* Cu3AsS4 in P-43m, #215, +2% biaxial strain in the (111) plane, other dimensions held: DFT-PBEsol density of states within about 0.2 eV of the Fermi energy 0.373 states/eV per atom, E_strain 7.944 meV atom⁻¹, average in-plane stress (σxx + σyy)/2 (tensile > 0) 3.526 GPa
* AuAlO2 in I-42d, #122, on the lattice of AgAlO2: DFT-PBEsol density of states within about 0.2 eV of the Fermi energy 0.437 states/eV per atom
* CoRuCuAl2 in P4mm, #99, +5.4% shear strain between [001] and [100]: r2SCAN+rVV10 density of states within about 0.2 eV of the Fermi energy 0.648 states/eV per atom, E_strain 15.60 meV atom⁻¹, τ_shear 7.559 GPa
* TiSi in Cmmm, #65, +0.5% uniaxial strain along [001]: SG4 density of states within about 0.2 eV of the Fermi energy 0.536 states/eV per atom, Fermi-surface average of vF 4.361 10⁵ m/s, E_strain 0.195 meV atom⁻¹, applied uniaxial stress (σ > 0 for tension) 0.934 GPa
* CoNi in P-3m1, #164: DFT-r2SCAN density of states within about 0.2 eV of the Fermi energy 0.772 states/eV per atom, Fermi-surface average of vF 3.791 10⁵ m/s, spin polarization near the Fermi level -66.07 %, largest local spin magnetic moment μ_spin 1.834 Bohr magnetons [expt.: CoNi (alloy, Fm-3m): ordered moment 1.8 μB (for Co, neutron diffuse scattering)]
* VRhCoIr in Pmmm, #47: DFT (LDA) density of states within about 0.2 eV of the Fermi energy 0.627 states/eV per atom, Fermi-surface average of vF 4.155 10⁵ m/s
* CdMnSi in P4/nmm, #129: DFT-r2SCAN (remark: not the ground state) density of states within about 0.2 eV of the Fermi energy 0.441 states/eV per atom, spin polarization near the Fermi level -10.11 %, G_VRH 37.90 GPa, Young's modulus (Voigt–Reuss–Hill average) 97.06 GPa, stiffness matrix element C11 132.2 GPa, stiffness matrix element C12 22.32 GPa
* Ca2SnPbAsP in P4mm, #99, +3% biaxial strain in the (001) plane: rSCAN density of states within about 0.2 eV of the Fermi energy 0.247 states/eV per atom